With PBEsol, we obtain for rhombohedral ordered In0.5Al0.5N (No. 160) a transverse speed of sound in a polycrystal of 3.706 km/s and an elastic Debye temperature of 525.4 K.
With PET-OMAD-S (machine-learned potential), we obtain for rhombohedral Lu2HfB6 (No. 166) a transverse speed of sound in a polycrystal of 4.096 km/s and an elastic Debye temperature of 616.6 K.
In the lab, BeO (P63mc) shows a Debye temperature of 1173 K (approximate). In the lab, BeO (wurtzite, P63mc) shows a transverse speed of sound of 7.279 km/s (298 K, Hill average of single-crystal elastic constants, ultrasonic pulse). With PBEsol, we obtain for beta-BeO a transverse speed of sound in a polycrystal of 6.654 km/s and an elastic Debye temperature of 1140 K.
With PBEsol, we obtain for trigonal ordered Mg0.5Zn0.5O (No. 156) ((0001) biaxial strain, ε = -2%) a transverse speed of sound in a polycrystal of 3.084 km/s and an elastic Debye temperature of 457.1 K.
With PBEsol, we obtain for Na8SO3 (Pm-3m) a transverse speed of sound in a polycrystal of 3.235 km/s and an elastic Debye temperature of 422.0 K.
With PBEsol, we obtain for monoclinic Cu3ScGa2O6 (No. 12) a transverse speed of sound in a polycrystal of 3.058 km/s and an elastic Debye temperature of 453.5 K.
Calculations on cubic ordered Ba0.75Sr0.25F2 (No. 221) with PET-OMAD-S (machine-learned potential) yield a transverse speed of sound in a polycrystal of 2.224 km/s and an elastic Debye temperature of 280.1 K.
When unstrained ZnSe (F-43m) is measured, the transverse speed of sound is 2.46 km/s and the Debye temperature is 273 K (from elastic constants, from measured elastic constants). Calculations on ZnSe ((111) biaxial strain, ε = -1%) with PBEsol yield a transverse speed of sound in a polycrystal of 2.296 km/s and an elastic Debye temperature of 273.1 K.
Calculations on rhombohedral AlBN2 (No. 160) ((0001) biaxial strain, ε = +3%) with PBEsol yield a transverse speed of sound in a polycrystal of 5.891 km/s and an elastic Debye temperature of 953.6 K.
Calculations on monoclinic ordered Mg0.25Zn0.75O (No. 8) with PBEsol yield a transverse speed of sound in a polycrystal of 2.884 km/s and an elastic Debye temperature of 424.2 K.
Calculations on BeSO4 (I-4) (-2% biaxial strain in the (001) plane) with PBEsol yield a transverse speed of sound in a polycrystal of 3.703 km/s and an elastic Debye temperature of 535.4 K.
With PBEsol, we obtain for cubic Mg8Pb3Ge (No. 221) a transverse speed of sound in a polycrystal of 2.338 km/s and an elastic Debye temperature of 263.3 K.